{"formula": "AgKS2Zn", "sg": "P2/c, #13", "xc": "r2SCAN", "volumetric mass density [g/cm3]": 3.770, "mean nearest-neighbour distance [Å]": 2.561, "lattice parameter a [Å]": 7.225, "cell parameter along the b axis [Å]": 6.343, "c [Å]": 5.802, "β angle of the conventional unit cell [°]": 113.6}
{"formula": "AlCu", "sg": "Pmmn, #59", "xc": "PET-OMAD-S (machine-learned potential)", "mean atomic volume [A^3/atom]": 13, "measured": "AlCu (C2/m): volume 14.03 Å³/atom (diffraction)"}
{"formula": "AgHg2InSe4", "sg": "I-42m, #121", "xc": "PBEsol", "lowest Γ-point phonon frequency excluding acoustic modes (imaginary reported as negative) [1/cm]": 23.56}
{"formula": "CuAl2-type CuIn2", "case": "+4.5% shear deformation between [001] and [100]", "xc": "HSE06", "lowest Γ-point phonon frequency excluding acoustic modes (imaginary reported as negative) [1/cm]": 67.61}